Simulation summary

According to HSEsol, orthorhombic perovskite lanthanum indate has a calculated bandgap of 4.43 eV.
At the AFQMC level, PbCl2-type barium bromide (lattice parameters and atomic positions from r2SCAN+rVV10) shows a cohesion energy of 4.15 eV/atom. Measurements on it find a cohesive energy of 4.04 eV per atom (heats of formation).
At the RPBE level, rhodium triantimonide (RhSb3) (space group No. 204) shows a C33 of 161 GPa, a C44 of 44.1 GPa and a C66 of 44.1 GPa.
At the DD-RSH-CAM level, cubic scandia (single point on the r2SCAN geometry) shows a calculated minimum direct energy gap of 7.23 eV. Experimentally, it has a band gap of 6.0 eV (cubic).
At the B3LYP level, the Ho-Rh compound HoRh (space group No. 221) (remark: 4f moments left out) shows a Rh spin moment of 0.00 μ_B.
According to HISS, the rubidium copper vanadium sulfide Rb2CuVS4 (space group No. 70) (lattice parameters and atomic positions from r2SCAN+rVV10) has a calculated minimum direct energy gap of 2.92 eV.
At the HSE06 hybrid DFT level, the Zr-Ag compound Zr2Ag (space group No. 139) shows an a-axis lattice constant of 3.265 Å and a c of 12.049 Å. Experimentally, it has a = 3.246, c = 12.004 Å (MoSi2 type).
At the RPBE level, strontium peroxide (SrO2) (space group No. 139) shows an a-axis lattice constant of 3.593 Å and a c of 7.146 Å. As measured, it has a = 3.56, c = 6.56 Å (C11 type).
According to PBE+U, iron pyroborate (Fe2B2O5) (space group No. 2) has a V/N of 10.5 A^3/atom.
At the MACE-MPA-0 (a learned potential that was trained on PBE), at its own relaxed structure and not DFT's level, phenakite-type FLiBe shows a V/N of 11.7 A^3/atom. When it is measured, the volume is 10.82 Å³/atom (diffraction).
At the RPBE level, hexavanadium tridecaoxide (V6O13) (space group No. 12) (remark: it relaxed far from the starting structure) shows a formation enthalpy of -2.21 eV/atom. When V6O13 (C2/m) is measured, the formation enthalpy is -1062 kcal/mol (298 K).
According to optB88-vdW, SrGe2 (space group P-3m1) has an a-axis lattice constant of 4.162 Å and a c of 5.133 Å. As measured, it has a = 4.104, c = 5.165 Å (experimental value quoted from Evers et al.).
At the B3LYP level, zinc blende indium arsenide (space group No. 216) shows a V/N of 29.9 A^3/atom. Measurements on it find a volume of 27.79 Å³/atom (diffraction).
According to r2SCAN meta-GGA, MoSi2-type Hf2Cu has an a-axis lattice constant of 3.159 Å and a c of 11.143 Å. As measured, it has a = 3.17, c = 11.133 Å (MoSi2 type).
At the HSEsol level, YbPO4 (space group I41/amd) shows a calculated minimum direct energy gap of 4.71 eV.
According to PBE+U, thiospinel CuV2S4 has a magnetic moment of 0.45 μB per atom.